formula  symmetry  case  method  result  measured
Cs₂NaBiCl₆  Fm-3m  -  DD-RSH-CAM with spin-orbit coupling  calculated VBM–CBM gap 5.30 eV  optical gap = 3.1 eV (powder, diffuse reflectance)
(10-11)-oriented In₉Sn₇OTe₁₅ surface  R3m  -  r²SCAN+rVV10  surface energy 0.37 J/m2  -
Co₂Ni₆Be₃ZnSi₄  F-43m  -  r2SCAN  volume per atom 10.1 Å3/atom  -
TiWC2  P63/mmc  -  r2SCAN  volume per atom 10.2 Å3/atom  -
CdIn₂SnN₄  Pmc2₁  -  r²SCAN+rVV10  magnetization M 0.00 Bohr magnetons per atom  -
Ca₂ZnGaAsO₃  P4/nmm  -  r2SCAN  crystallographic density Dx 4.89 g/cm³; decomposition energy (negative if stable) 57 meV per atom; cohesive energy Ec 4.56 eV atom⁻¹  -
La₆CuW₂O₁₃Cl₅  P-1  -  r²SCAN+rVV10  shear elastic modulus 49 GPa; E 127 GPa  -
Cs₂La₃BiTe₄  Immm  -  r²SCAN+rVV10  ΔEf -1.61 eV atom⁻¹  -
Rb₂AgSbTe₄  Fddd  -  HSE06  calculated lowest direct bandgap 0.06 eV; calculated Eg (with SOC) 0.00 eV  -
KPb₂BiSe₂S₂  C2/m  neutral Pb vacancy (V_Pb)  r²SCAN+rVV10  total magnetic moment difference (cell with one vacancy minus perfect cell) 0.00 Bohr magnetons  -
Co3Ge2  R-3m  (0001) surface, slab: large  learned potential, on a structure that it relaxed and DFT didn't  ΔE_F* (MLFF energy and relaxation, not DFT-relaxed) -0.42 eV  -
K2La2AlNb2O10  I4/mmm  -  r2SCAN  magnetization M 0.00 Bohr magnetons per atom  -